Calculated properties

Formula & Space group & Case & Functional & Remark & Result & experimental value \\
\hline
GdCrTeO$_6$ & P-31c & neutral Cr monovacancy (VCr), Cr-rich & r2SCAN+U & - & energy of formation 8.85 eV & - \\
Y$_3$SnN$_2$ & P6$_3$/mmc & (10-10) face & r2SCAN+rVV10 & - & work function 2.88 eV & - \\
Hf6Co7Al16 & Fm-3m & (331) surface & r2SCAN+rVV10 & - & E$_{surf}$ 2.36 J/m^2 & - \\
MgPt & P4/mmm & (101) face, slab: large & r²SCAN & - & CO adsorption energy (r2SCAN) -1.533 eV & - \\
BaMg$_2$Si$_2$O$_7$ & Cmcm & - & r2SCAN+rVV10 & - & net magnetization 0.00 μB/atom & - \\
Zn$_2$ScSbO$_6$ & R3 & - & r2SCAN+U, scaled to measurement & - & E$_{em}$(Mn²⁺) from r²SCAN+U 1.78 eV & - \\
V$_{25}$O$_{32}$ & P1 & - & r2SCAN+U & - & bulk elastic modulus 178 GPa & - \\
La$_5$Sb$_3$ & P6$_3$/mcm & (10-10) face & r²SCAN & - & E$_{surf}$ 0.79 J/m^2 & - \\
CuAuSn & F-43m & - & r²SCAN & - & D$_{calc}$ 11.07 g/cm^3; energy above the convex hull of competing phases 63 meV/atom; cohesive energy per atom 3.55 eV per atom; density of states at the Fermi level 0.33 per eV per atom & - \\
CaZnGa2Ge & I-4m2 & - & r2SCAN+rVV10 & - & D$_{calc}$ 5.43 g/cm^3; cohesive energy per atom 3.15 eV per atom; density of states at the Fermi level 0.219 per eV per atom & - \\
CuRb$_{2}$TaTe$_{4}$ & Fddd & - & r2SCAN+rVV10 & - & formation energy -0.74 eV per atom & - \\
Mg4Se3S & R3m & - & r2SCAN+rVV10 & - & D$_{calc}$ 3.03 g/cm^3; energy above the convex hull of competing phases 39 meV/atom; cohesive energy per atom 3.80 eV per atom & - \\
TmBiPo$_3$ & R3m & - & r2SCAN+rVV10 & - & D$_{calc}$ 9.26 g/cm^3; energy above the convex hull of competing phases 20 meV/atom & - \\
two-layer pseudowollastonite (CaSiO$_3$) & C2/c & - & r2SCAN+rVV10 & - & volume per atom 13.0 A^3/atom & volume 13.27 Å³/atom (diffraction) \\
TaMn$_3$ & P3m1 & - & r²SCAN & - & elongation of the equilibrium morphology 1.08; ECS flatness 1; relative area of the most exposed facet family in the Wulff construction 39 %; weighted surface energy γ̄ (Wulff shape) 2.313 J/m^2; 5 nm particle formation energy 0.206 eV per atom; sphericity of the equilibrium crystal shape 0.97 & - \\
Rh$_{13}$Pt$_3$ & Amm2 & - & r²SCAN & - & D$_{calc}$ 14.24 g/cm^3; energy above the convex hull of competing phases 3 meV/atom; cohesive energy per atom 5.48 eV per atom; density of states at the Fermi level 1.32 per eV per atom & - \\
ErPSe$_4$ & P-1 & - & r2SCAN+D4 & 4f moments left out & net magnetization 0.00 μB/atom & - \\
MgZn2P2 & P-3m1 & - & HSE & - & computed E$_g$ 1.25 eV & - \\
TiGeSi & C2/c & - & r²SCAN & - & D$_{calc}$ 5.52 g/cm^3; energy above the convex hull of competing phases 96 meV/atom; cohesive energy per atom 4.85 eV per atom; density of states at the Fermi level 0.36 per eV per atom & - \\
TiS & Fm-3m & - & r²SCAN & - & formation energy -1.41 eV per atom & TiS (P63/mmc): formation enthalpy -269.8 kJ/mol (thermochemical tables of Kubaschewski et al.) \\
L12 FeNi$_3$ & - & - & r²SCAN & - & maximum on-site magnetic moment 3.19 μB; magnetic polarization J 1.43 T; Fermi-level spin polarization magnitude 58 %; energy of the lowest non-ferromagnetic order relative to the ferromagnetic state 101 meV per magnetic atom & ordered moment 2.97 μB (for Fe, neutron diffraction), saturation magnetisation 1.265 T (Cu3Au (L1_2) type, ordered, 298 K) \\
hexagonal ZnTiO$_3$ & - & - & HSE & - & computed E$_g$^dir 4.88 eV; D$_{calc}$ 5.19 g/cm^3; energy above the convex hull of competing phases 25 meV/atom & band gap 3.1 eV, density 5.12 g/cm³ (298 K) \\
Pr$_3$CuSi$_2$ & Pnma & (101) face & r²SCAN & - & work function 2.66 eV & - \\
Ni$_{40}$B$_{16}$P & P1 & no spin & r²SCAN & - & D$_{calc}$ 8.14 g/cm^3; cohesive energy per atom 5.32 eV per atom; density of states at the Fermi level 0.413 per eV per atom & - \\
In2GeS & I-42d & (211) surface & r2SCAN+rVV10 & - & E$_{surf}$ 0.67 J/m^2 & - \\
tetragonal spinel CuCr$_2$O$_4$ & - & (211) face & r2SCAN+U & may be polar & E$_{surf}$ 1.62 J/m^2 & - \\
Co2Si-type Sr$_2$Ge & - & (100) face & r²SCAN & - & E$_{surf}$ 0.61 J/m^2 & - \\
SiSeS & P2$_1$/c & - & G0W0@r2SCAN (with r2SCAN's spin-orbit coupling added) & - & computed smallest direct gap from G0W0 with spin-orbit coupling 4.32 eV; computed minimum direct gap minus fundamental gap from G0W0 with spin-orbit coupling 0.07 eV & - \\
La$_{16}$C & P3m1 & - & r2SCAN+rVV10 & - & formation energy -0.04 eV per atom & - \\
Y2ReAl3 & R-3m & - & r2SCAN+rVV10 & - & net magnetization 0.00 μB/atom & - \\
Zr$_6$ON$_2$ & P-31m & - & r²SCAN & - & formation energy -1.56 eV per atom & - \\
RhPt2 & Immm & (110) surface & r²SCAN & - & E$_{surf}$ 1.85 J/m^2 & - \\